Within optB88-vdW, Hg2MgS2Se (P3m1, #156) (remark: doubtful: it includes the strain energy of another functional's geometry) is found to have a formation enthalpy of -0.73 eV/atom.

Ag (Im-3m) was studied in PBE, where its volumetric mass density equals 9.968 g/cm3, its average nearest-neighbour interatomic distance equals 2.858 angstrom, its lattice parameter a equals 3.300 angstrom and its ⟨d⟩ from the Ag site to its 8 NNs equals 2.858 angstrom. Experiment gives Ag (Fm-3m) a density of 10.5 g/cm³ (bulk).

rock-salt ScN was studied in PBEsol, where its volume per atom equals 11.1 Å^3/atom. When ScN (Fm-3m) is measured, the volume is 10.94 Å³/atom (diffraction).

GaIn3Se2S2 (P3m1, #156) was studied in PBE+D3 (remark: doubtful: it includes the strain energy of another functional's geometry), where its formation enthalpy equals -0.56 eV/atom.

Within WC, ScInAl2O6 (R3) (remark: doubtful: it includes the strain energy of another functional's geometry) is found to have a formation enthalpy of -2.99 eV/atom.

Within MACE-MPA-0 (machine-learned potential), MoWN2 (Imm2, #44) (+1% uniaxial strain parallel to [010]) is found to have a strain-induced change in total energy of 2.549 meV/atom and a uniaxial stress (tension positive) of 8.178 GPa.

Within r2SCAN, TiHfCSi (R3m) (at 6 GPa) is found to have a lattice parameter a of 3.142 angstrom, a lattice parameter c of 19.41 angstrom, a volumetric mass density of 7.998 g/cm3, an average nearest-neighbour interatomic distance of 2.291 angstrom and a ⟨d⟩ from the Hf site to its 3 NNs of 2.227 angstrom.

Within PBE, TlSr (Pm-3m, #221) is found to have a volumetric mass density of 6.929 g/cm3, an average nearest-neighbour interatomic distance of 3.569 angstrom, a lattice parameter a of 4.121 angstrom and a ⟨d⟩ from the Tl site to its 8 NNs of 3.569 angstrom. When TlSr (Pm-3m) is measured, a = 4.02 Å (B2).

14H-SiC (uniaxial strain ∥ [1-100]: +1.6%, transverse dimensions constant) was studied in r2SCAN, where its average nearest-neighbour interatomic distance equals 1.892 angstrom, its shortest C–X distance (X in the first shell) equals 1.890 angstrom and its distance from C to its farthest first-shell neighbor equals 1.906 angstrom.

Within PBE, MnI2 (C2/m, #12) (+1.6% uniaxial strain parallel to [010]) is found to have a magnetization M of 0.00 Bohr magnetons per atom.

Within r2SCAN, Al (Fm-3m) (remark: doubtful) is found to have an average Fermi velocity of 15.29 10⁵ m/s.

MgZn2-type Zn2Ti was studied in PBEsol, where its formation enthalpy equals -0.19 eV/atom.

NbSiC2 (P63mc, #186) was studied in PBEsol, where its volumetric mass density equals 4.955 g/cm3, its average nearest-neighbour interatomic distance equals 1.955 angstrom, its lattice parameter a equals 3.186 angstrom and its ⟨d⟩ from the Nb site to its 4 NNs equals 2.069 angstrom.

WTaCN (R3m, #160) was studied in MACE-MPA-0 (machine-learned potential) (remark: without LO-TO splitting), where its highest optical phonon frequency at Γ equals 496 cm-1.

GeBi2Te4 (R-3m, #166) was studied in r2SCAN+rVV10, where its volume per atom equals 32.5 Å^3/atom. Experimentally, it has a volume of 29.61 Å³/atom (diffraction).

Within PBE+D4, Zn3HgTe4 (Amm2) (Imm2 order) (remark: doubtful: it includes the strain energy of another functional's geometry) is found to have a formation enthalpy of -0.31 eV/atom.